{"formula": "chalcopyrite CuAlS2", "sg": "I-42d", "case": "+2% uniaxial strain along [001]", "xc": "r2SCAN+D3(BJ)", "remark": "without LO-TO splitting", "top optical phonon [cm-1]": 451, "observed": "unstrained CuAlS2 (I-42d): highest zone-centre phonon = 446 cm⁻¹ (single crystal, 300 K, Raman scattering)"}